## trigonal indium aluminum gallium nitride In2AlGaN4 (P3m1, No. 156), -1.6% uniaxial strain along [11-20]
GGA-PBEsol results
unit cell dimension a: 3.331 angstrom
lattice constant c: 10.98 angstrom
mass per unit volume: 6.082 g cm⁻³
⟨d_NN⟩: 1.968 angstrom
minimum distance from Al to its nearest neighbors: 1.865 angstrom
largest Al–ligand distance in the first coordination shell: 2.000 angstrom

## monoclinic TiGeSi4N8 (Pm, No. 6)
PET-MAD-S 1.6 (machine-learned potential) results
remark: without LO-TO splitting
highest optical phonon frequency at Γ: 1034 cm^-1

## MnP-type palladium monogermanide (Pnma, No. 62)
GGA-PBE results
mass per unit volume: 8.961 g cm⁻³
⟨d_NN⟩: 2.517 angstrom
unit cell dimension a: 5.814 angstrom
b lattice parameter: 3.610 angstrom
lattice constant c: 6.322 angstrom
mean distance d_avg of the 10 nearest atoms from the Pd site: 2.765 angstrom
measured: a = 5.8, b = 3.5 Å (powder, X-ray diffraction, on the paper's own axes)

## tetragonal lead hafnium titanium oxide Pb2HfTiO6 (P4mm, No. 99)
PBE0 results
theoretical band-gap energy: 3.60 eV

## orthorhombic Nb2CN (Pmm2, No. 25)
SevenNet-l3i5 (machine-learned potential) results
enthalpy of formation: -0.75 eV per atom

## goethite (HFeO2)
MACE-MPA-0 (machine-learned potential) results
cell volume per atom: 9.1 Å³ per atom
measured: volume 8.55 Å³/atom (298 K, diffraction)

## B2 CoFe (Pm-3m, No. 221), -2% uniaxial strain along [110]
MEAM (force field) results
lowest optical phonon frequency at Γ (imaginary shown as negative): 279.2 cm^-1

## monoclinic ordered Ge0.5Sn0.5O2 (P2_1, No. 4)
SevenNet-0 (machine-learned potential) results
cell volume per atom: 19.4 Å³ per atom